[HSE06] Ti4CoAg (P4/mmm): net magnetic moment = 0.09 μB per atom
[PBEsol] PbNi2Sn2O7 (I4/mmm) (remark: not the ground state): net magnetic moment = 0.31 μB per atom
[BLYP] CoCu2In2 (P3m1), at 4 GPa (remark: doubtful): net magnetic moment = 0.09 μB per atom
[LDA+U] HoCo3B2 (P6/mmm) (remark: doubtful): net magnetic moment = 0.67 μB per atom [measured: saturation moment per atom 1.627 μB (magnetization at 4.2 K up to 7 T)]
[BEEF-vdW] anti-ThCr2Si2-type Gd2BiO2, -0.5% axial strain in the [001] direction: net magnetic moment = 2.79 μB per atom
[r2SCAN] NiSnF6 (R-3), -1% axial strain in the [0001] direction: net magnetic moment = 0.25 μB per atom
[PBEsol] Ti3AuN (Pm-3m), (001) biaxial strain, ε = +1%: net magnetic moment = 0.13 μB per atom
[HSE06] Ti2CuAl3 (R-3m), (11-20) biaxial strain, ε = +1.5%: net magnetic moment = 0.32 μB per atom
[rVV10] CoRhO4 (P2/m): net magnetic moment = 0.14 μB per atom
[r2SCAN] L12 MnPt3 (Pm-3m), +1.6% biaxial strain in the (110) plane, other dimensions held: net magnetic moment = 1.18 μB per atom [measured: unstrained MnPt3 (Cu3Au type, Pm-3m): saturation moment per atom 1.01 μB (0 K, ordered state)]
[PBEsol] VNi8 (I4/mmm): net magnetic moment = 0.15 μB per atom
[r2SCAN-L] YBaCuFeO5 (P4mm) (remark: not the ground state): net magnetic moment = 0.53 μB per atom
[rVV10] α-O (C2/m), at 6 GPa: net magnetic moment = 1.00 μB per atom
[r2SCAN] CrFe4Pt (F-43m): net magnetic moment = 2.56 μB per atom
[AM05] TiPdIn (Cmcm): net magnetic moment = 0.15 μB per atom
[LDA] CaMn2Sn2 (I4/mmm), on the lattice of BaMn2Sn2: net magnetic moment = 0.00 μB per atom
[MS-B86bl] MgTaCo2 (P4/mmm), +1.6% biaxial strain in the (001) plane: net magnetic moment = 0.34 μB per atom
[optB88-vdW+U] hexagonal Gd2O3 (P-3m1): net magnetic moment = 2.80 μB per atom
[HSE06] FePbF6 (Fm-3m): net magnetic moment = 0.50 μB per atom
[LDA] Fe3Rh (Pm-3m) (remark: not the ground state): net magnetic moment = 0.00 μB per atom [measured: Fe0.75Rh0.25 (alloy): saturation moment per atom 2.39 μB (0 K)]
[PBEsol] Ba3Fe2PbSe9 (P-3m1): net magnetic moment = 0.40 μB per atom
[PBEsol+SOC] Cu2FeCl4 (I-42m): net magnetic moment = 0.00 μB per atom
[r2SCAN+rVV10] VInSbF6 (P3), +2% biaxial strain in (0001), no Poisson relaxation: net magnetic moment = 0.33 μB per atom
[mTASK] CuF3 (C2/m), (001) biaxial strain, ε = -1.6%: net magnetic moment = 0.50 μB per atom
[WC] VPd3 (Pm-3m) (remark: not the ground state; doubtful): net magnetic moment = 0.31 μB per atom
[DD-PBE0] Ba2ZrMnO6 (Fm-3m) (remark: not the ground state): net magnetic moment = 0.30 μB per atom
[PBEsol] CoMn7 (Fm-3m), in the CoNi7 lattice: net magnetic moment = 0.07 μB per atom
[PBEsol] MnAu5 (Cmmm), in the MnPd5 lattice: net magnetic moment = 0.69 μB per atom
[r2SCAN] Mg2CoPtCu4 (I4/mmm) (remark: not the ground state): net magnetic moment = 0.20 μB per atom
[r2SCAN] Mn7Pd (Im-3m): net magnetic moment = 3.50 μB per atom
[PBEsol+SOC] La2GaFeO6 (R-3) (remark: not the ground state): net magnetic moment = 0.50 μB per atom
[HSE03] Ba2FeO2F2 (I4/mmm), in the Sr2FeO2F2 lattice: net magnetic moment = 0.57 μB per atom